| Crystal | Symmetry | Case | Method | Calculated electronic band gap [eV] | expt. |
|---|---|---|---|---|---|
| BiSbSeTe2 | - | sheet | HSE06 hybrid DFT | 1.10 | - |
| ordered Sn0.75Si0.25 | P-4m2 | - | rSCAN | 0.00 | - |
| GeS | R3m | sheet, 2 layers | DFT-LDA | 1.27 | GeS (Pnma): band gap = 1.6 eV (nanostructure, 60 layers, absorption edge) |
| Ti3Al8 | C2/m | - | DFT (PBE) | 0.00 | - |
| T2-MgAl2C2 | P-3m1 | - | PBEsol+D3 | 1.66 | - |
| orthorhombic magnesium silicon nitride | - | - | BLYP | 4.01 | band gap = 5.6 eV (X-ray emission and absorption) |
| MoO3-II | P21/m | sheet, 2 layers | PBE0@PBE | 3.97 | bulk MoO3 (orthorhombic alpha-MoO3, Pnma): band gap = 3.2 eV |
| ordered Hf0.5Zr0.5Se2 | C2/m | - | HSE06@PBE | 1.20 | - |
| eta-AuSn4 | Ccce | (110) face, 8.7 Å film | DFT (PBE) | 0.00 | - |
| Mg2TiSiO6 | Cm | - | rSCAN | 2.40 | - |
| InVO3 | Pnma | - | r2SCAN meta-GGA | 0.00 | - |
| zinc-blende cadmium(II) telluride | F-43m | - | PBE+D3(BJ) | 0.76 | band gap = 1.44 eV (β, 300 K) |
| NbW2 | P-3m1 | - | SCAN | 0.00 | - |
| rock-salt silver monochloride | - | - | HSE06@PBE | 2.35 | band gap = 3.25 eV |
| La4ScIn3O12 | P-1 | - | HSE06 hybrid DFT | 5.06 | - |
| Pt4S4Te3Se | - | two-dimensional crystal | HSE06@PBE | 1.59 | - |
| R-diniobium pentoxide | - | (100) face, 6.5 Å film | HSE06@PBE | 3.98 | bulk Nb2O5 (phase not stated): band gap = 3.41 eV |
| Cu3Sn | - | (0001) film, about 9 Å thick, with Au for the outermost Sn | r2SCAN+D3(BJ) | 0.00 | - |
| La2GeI2 | C2/m | - | PBEsol0 | 1.33 | - |
| α-copper indium selenide | - | (110) face, 8.2 Å film | HSE06 hybrid DFT | 1.58 | bulk CuInSe2 (chalcopyrite, I-42d): band gap = 1.0 eV (direct) |
| SnGe2C3 | Imm2 | (010) face, 20.0 Å film, hydrogen-capped | DFT (PBE) | 1.54 | - |
| InGaO3 | R3c | - | HSE06@PBE | 3.29 | InGaO3 (β-Ga2O3 type, C2/m): band gap = 3.3 eV (approximate) |
| ordered In0.25Al0.75As | Amm2 | - | HSE06@PBE | 1.86 | - |
| NaAgLi2S2 | P-4m2 | - | DFT (PBE) | 1.59 | - |